According to r2SCAN+rVV10, neutral V_Y in orthorhombic Mg3Y2Co2 in Cmmm (35 atoms/cell) has an electronic DOS in a window of about ±0.4 eV centered on the Fermi energy of 0.653 states/eV per atom, a degree of spin polarisation around EF of -20.82 %, a M_tot per cell of 8.475 μB and a maximum atom-resolved spin moment of 1.633 μB.

According to HSE12s, NbMo2S2Se4 in Cm has an electronic DOS in a window of about ±0.2 eV centered on the Fermi energy of 0.320 states/eV per atom.

At the HSEsol level, monoclinic Cd3O2S (010) in Cc (t_film = 11.3 Å) shows a calculated energy gap of 1.6 eV.

According to PBEsol, neutral Zn_Ga in orthorhombic ZnGaNO in Pmc21 (32 atoms/cell) (remark: doubtful: the moment doesn't fit the electron count, so bands are partly filled on this k-mesh) has a M_tot per cell of 0.524 μB and a maximum atom-resolved spin moment of 0.072 μB.

According to LDA, orthorhombic Y2GeAs (010) in Cmcm (t_film = 11.1 Å) (remark: doubtful: it includes the strain energy of another functional's geometry) has a γ_surf of 1.0 J/m2.

According to r2SCAN+D3(BJ), a two-dimensional crystal of 2H-niobium ditelluride in P63/mmc (number of layers: 1) has an average distance from each atom to its closest neighbor of 2.804 angstrom, a thickness excluding van der Waals radii of 3.646 angstrom and a cell parameter a of 3.691 angstrom.

According to PBEsol, monoclinic ScTiPd3Au4 in Cm has an average volume per atom of 16 Å³ per atom.

According to PBEsol, the (010) surface of Sc2Se3 in P21/m (7.6 Å film) has a VBM depth below vacuum of 5.9 eV.

At the r²SCAN level, Ca substituting for Ti in TiCu2Al in Fm-3m (1 in 8) shows a cell parameter a of 6.028 angstrom, an average distance from the dopant site to its 8 nearest neighbors of 2.729 angstrom and a relative change in volume per atom of 2.412 %.

At the PET-OMat-S (machine-learned potential) level, MoMnGaC in P-3m1 shows a Voigt–Reuss–Hill shear modulus of 86.80 GPa, a modulus of elasticity (Hill average) of 224.5 GPa, a C11 of 279.0 GPa, a C12 of 100.6 GPa, a C13 of 150.8 GPa and a C33 of 273.7 GPa.

At the HSE06 level, Rh substituting for Cu in CuCNS in P63mc (1 in 8) shows a calculated widest band gap in the vicinity of the Fermi level of 2.042 eV and a calculated HOMO-LUMO gap of 0.000 eV. Experimentally, undoped CuCNS (P63mc) has a band gap of 3.6 eV.

At the HSE06 level, Al substituting for Sn in ZrRu2Sn in Fm-3m (1 in 8) shows a substitutional energy of -0.4 eV.

At the SOGGA level, neutral Pt_Pd in tetragonal ScPt5Pd2 in I4/mmm (32-atom host supercell, chemical potentials taken from the elemental phases) (remark: doubtful: it includes the strain energy of another functional's geometry) shows an E_form of 0.0 eV.

According to PBEsol, a (10-10) film of Ti2ZnN (about 13 Å thick, with Zr for the outermost Ti) has an average distance from each atom to its closest neighbor of 2.203 angstrom, a thickness excluding van der Waals radii of 11.77 angstrom and a nearest-neighbour distance from a substitution site to the rest of the slab of 2.156 angstrom.

According to r2SCAN+D3(BJ), monoclinic HfTiZr2S8 in C2 has a median ħω of optical transitions of 3.725 eV and an excess enthalpy over a mechanical mixture of C2/c HfZrS4 and C2/c TiZrS4 of 4.156 meV atom⁻¹.

At the HSEsol level, tetragonal Ta3V4Sn in P4/mmm shows an electronic DOS in a window of about ±0.4 eV centered on the Fermi energy of 0.814 states/eV per atom.

According to r²SCAN, the (101) face of tetragonal palladium sulfide (PdS) in P42/mmc (t_film = 12.1 Å) has a CBM depth below vacuum of 5.4 eV.

According to r2SCAN+SOC, the (010) surface of Ge3Se4 in C2/m (9.3 Å film) has an electronic DOS in a window of about ±0.2 eV centered on the Fermi energy of 0.283 states/eV per atom.

At the mBEEF level, trigonal AgAl5 (10-10) in P-3m1 (t_film = 12.4 Å) shows an electronic DOS in a window of about ±0.2 eV centered on the Fermi energy of 0.355 states/eV per atom.

According to MS-B86bl, neutral V_Hf (site 6 of 8) in monoclinic Hf8CN5 in Cm (28 atoms/cell) has an electronic DOS in a window of about ±0.4 eV centered on the Fermi energy of 0.382 states/eV per atom.

At the HSE06 level, a slab cut parallel to the (110) plane of Bi3SbS6 (≈8-Å-thick layer with the outermost S substituted by Te, indices in the ordered crystal's lattice basis) shows a calculated energy gap of 0.9 eV.

According to r2SCAN+rVV10, monoclinic MnPSe4 in C2/m has an electronic DOS in a window of about ±0.2 eV centered on the Fermi energy of 0.269 states/eV per atom, a degree of spin polarisation around EF of -5.89 % and a maximum atom-resolved spin moment of 3.123 μB.

According to r²SCAN, orthorhombic Ti5In in Cmmm has an average volume per atom of 18 Å³ per atom.

According to r2SCAN+SOC, orthorhombic Sc3GeTe2 (010) in Fddd (t_film = 8.5 Å) has an electron work function of 3.5 eV.